First-principles data

crystal & space group & case & functional & result & experiment \\
\hline
rock-salt PbSe & Fm-3m & - & DFT (r2SCAN) & cell volume per atom 29.5 Å^3/atom & volume = 28.45 Å³/atom (120 K, diffraction) \\
PdAuAl4 & R-3m & - & PET-OMAD-S (machine-learned potential) & lowest ω$_{opt}$(Γ) (< 0 if imaginary) 76.33 cm^-1 & - \\
Li2TaNbO6 & R3 & - & SevenNet-0 (machine-learned potential) & formation energy -2.63 eV per atom & - \\
rock-salt NTi & #225 & (001) surface plane, 16.8-Å-thick slab & DFT (PBEsol) & work function φ 2.96 eV & NTi (Fm-3m): work function = 3.9 eV (device electrode) \\
ordered Zr$_{0.2}$Ti$_{0.8}$N & #166 & neutral V$_{\mathrm{N}}$ (site 2 of 3), 40-atom supercell & r2SCAN+D3(BJ)-ATM & DOS within ~0.4 eV of E$_F$ 0.400 states/eV per atom & - \\
aluminum chloride (AlCl₃) & - & point defect Si(Al) in a sheet, 1 in 8 & DFT-LDA & CBM depth below vacuum 5.21 eV & - \\
Bi$_2$Te$_3$ & #166 & free-standing 2D crystal, 1L & PBE0@PBE & VBM depth below vacuum 6.02 eV & Bi2Te3 (R-3m): ionisation energy = 5.3 eV (photoemission threshold) \\
Mg4Ag3Au & Im-3m & - & DFT (r2SCAN) & cell volume per atom 17.8 Å^3/atom & - \\
CsI & #225 & (001) surface plane, 11.7-Å-thick slab & DFT (r2SCAN) & computed E$_g$ 4.54 eV & bulk CsI (Pm-3m): band gap = 6.2 eV \\
MoPb$_2$ & #180 & - & DFT (PBEsol) & formation energy 0.67 eV per atom & - \\
FeB-type TiSi & Pnma & neutral O interstitial, 32-atom cell & DFT-LDA & DOS within ~0.4 eV of E$_F$ 0.451 states/eV per atom & - \\
AlGa2N3 & Imm2 & (100) surface, 4.7 Å film & DFT (PBE) & VBM depth below vacuum 5.35 eV & - \\